First-principles data

| crystal | space group | case | functional | remark | result | measured |
|---|---|---|---|---|---|---|
| tetragonal Rb2TeO2F4 | I4/m | - | r2SCAN+D3(BJ) | - | calculated smallest direct gap 4.088 eV | - |
| tetragonal NaInSe2 | I-42d | - | DD-r2SCANH | - | calculated smallest direct gap 3.079 eV | - |
| rhombohedral Cd2Mg5Se7 | R3m | - | AM05 | - | calculated smallest direct gap 1.641 eV | - |
| tetragonal Sr2AlNbO6 | P4/mmm | - | HSE06 hybrid DFT | - | calculated smallest direct gap 2.533 eV | - |
| tetragonal Ca2PtSe | P4/mmm | on the lattice of Ba2PtSe | RS-DDH | - | calculated smallest direct gap 1.486 eV | - |
| monoclinic AgHfNbO5 | C2/c | on the lattice of AgHfVO5 | r2SCAN meta-GGA | doubtful: it relaxed to a cell whose proportions differ from the given one's by over 8% | calculated smallest direct gap 2.493 eV | - |
| orthorhombic Ba4SeTe3 | Pmmm | -2.4% biaxial strain in the (001) plane, other dimensions held | r2SCAN+D4 | - | calculated smallest direct gap 1.861 eV | - |
| monoclinic MgCdZn2S4 | Cm | - | HISS | - | calculated smallest direct gap 3.577 eV | - |
| orthorhombic BaSr3H4As4 | Imm2 | - | HSE06 hybrid DFT | - | calculated smallest direct gap 1.870 eV; hole conductivity effective mass (directional harmonic mean) 0.553 mₑ | - |
| rhombohedral PbSnO3 | R3m | - | HSE12s | - | calculated smallest direct gap 4.649 eV | PbSnO3 (Fd-3m): band gap = 2.8 eV (powder, UV-vis diffuse reflectance) |
| monoclinic CdHg3O4 | Pm | - | HSEsol+SOC | - | calculated smallest direct gap 2.042 eV | - |
| monoclinic GaAl3As2PSb | Pm | -1% biaxial strain in the (001) plane | r2SCAN meta-GGA | - | calculated smallest direct gap 0.577 eV | - |